Computed values

According to HSE, the yttrium manganese gallium boride Y₂Mn₂Ga₂B (C2/m, #12) has a calculated band gap of 0.00 eV.
According to BEEF-vdW, the (1 1 0) face of Mg-Ti-Cu-In compound MgTiCuIn (P4mm, #99) (film thickness 10.7 Å) has a calculated band gap of 0.00 eV.
In the lab, bulk Y3Ir (Pnma) shows a band gap of 0 eV (metallic, no gap). At the GGA-PBEsol level, the (1 0 0) face of Y-Ir compound Y₃Ir (Pnma, #62) (film thickness 3.6 Å) shows a calculated band gap of 0.00 eV.
According to HSE, AsAu₃CsRb₂Sb (R3m, #160) has a calculated band gap of 1.75 eV.
As measured, MnBr2 (P-3m1) has a band gap of 5.1 eV (film, 2 layers, 1.7 K, scanning tunnelling spectroscopy). At the EV93 level, a sheet of manganous bromide (MnBr₂) (P6₃mc, #186) (3 monolayers) shows a calculated band gap of 1.90 eV.
At the HISS+SOC level, the Zr-Pt-Al-Bi compound Zr₂Pt₂AlBi (I4̄2d, #122) shows a calculated band gap of 1.19 eV.
According to r²SCAN, HOSeY (P2₁/m, #11) has a calculated band gap of 2.54 eV.
At the HSEsol level, the (1 1 0) face of Mo-Ru-Al compound MoRu₃Al₂ (P4/mmm, #123) (film thickness 4.2 Å) shows a calculated band gap of 0.00 eV.